TlBr2 (space group I-42m) by vdW-DF-cx -> cell volume per atom 37 Å3/atom; vs expt.: TlBr2 (Pnna): volume = 36.14 Å³/atom (diffraction)
Cs2In3Br9 (space group P321) by r²SCAN+rVV10 -> cell volume per atom 33 Å3/atom
V3Fe (space group Pm-3n) by r2SCAN -> cell volume per atom 12 Å3/atom
Rb4SrAs2 (space group Pnma) by r²SCAN+rVV10 -> cell volume per atom 40 Å3/atom
CaSnF6 (space group R-3) by PBE -> cell volume per atom 19 Å3/atom
Pb2Fe(CN)6 (space group P-3) by r2SCAN -> cell volume per atom 16 Å3/atom
LiNi3O6 (space group R3) by r²SCAN+U -> cell volume per atom 9 Å3/atom
Al3B2P3O12(PO4)2 (space group I-4) by r2SCAN -> cell volume per atom 13 Å3/atom
SiB2O5 (space group I-4) by PBE -> cell volume per atom 25 Å3/atom
La3SiCl3 (space group Pm-3m), no spin by r2SCAN -> cell volume per atom 30 Å3/atom
KBaIr2Ge6 (space group P4mm) by r2SCAN -> cell volume per atom 21 Å3/atom
Mn2Pt5O12 (space group P-1) by r²SCAN+U+rVV10 -> cell volume per atom 12 Å3/atom
CoHfF6 (space group P-1) by r²SCAN+U -> cell volume per atom 15 Å3/atom
Gd2OsO7 (space group P-1) by r2SCAN -> cell volume per atom 14 Å3/atom
antifluorite Rb2O by PBE -> cell volume per atom 27 Å3/atom; vs expt.: volume = 25.52 Å³/atom (diffraction)
NaHgSBr (space group Pmma) by PBE -> cell volume per atom 29 Å3/atom
BaBi2SnS5 (space group Cmcm) by r2SCAN -> cell volume per atom 27 Å3/atom
Na2B2Te3O13 (space group P1) by r2SCAN -> cell volume per atom 10 Å3/atom
LiHo4CoO8 (space group C2/m) by r²SCAN+U -> cell volume per atom 11 Å3/atom
NaMn3Te4 (space group R-3m) by r2SCAN -> cell volume per atom 26 Å3/atom
CrSiO3(OH) (space group Pm) by r²SCAN+U -> cell volume per atom 8 Å3/atom
NiAl3 (space group Cmcm) by PBE -> cell volume per atom 15 Å3/atom
Sc2PtIn (space group P4/mmm) by r2SCAN -> cell volume per atom 20 Å3/atom
Cs2MnO3 (space group C2) by r²SCAN+U -> cell volume per atom 22 Å3/atom
NaFe2VN4 (space group Pmn21) by r2SCAN -> cell volume per atom 12 Å3/atom
PbZrS3 (space group Pnma) by r2SCAN -> cell volume per atom 23 Å3/atom; vs expt.: volume = 23.63 Å³/atom (diffraction)
CoO2 (space group C2/m) by r2SCAN -> cell volume per atom 10 Å3/atom; vs expt.: CoO2 (Cm): volume = 10.12 Å³/atom (diffraction)
V3NF3 (space group P-4m2) by r²SCAN+U -> cell volume per atom 12 Å3/atom
Rb2Hg2PdCl8 (space group C2/m) by PBE -> cell volume per atom 32 Å3/atom; vs expt.: volume = 27.85 Å³/atom (diffraction)
Rb2PbO3 (space group Pnma) by r2SCAN -> cell volume per atom 20 Å3/atom; vs expt.: volume = 20.16 Å³/atom (diffraction)
CsFeSe2 (space group C2/m) by r²SCAN+rVV10 -> cell volume per atom 31 Å3/atom
Li5BiO5 (space group C2/m) by r2SCAN -> cell volume per atom 11 Å3/atom; vs expt.: Li5BiO5 (Cm): volume = 10.52 Å³/atom (diffraction)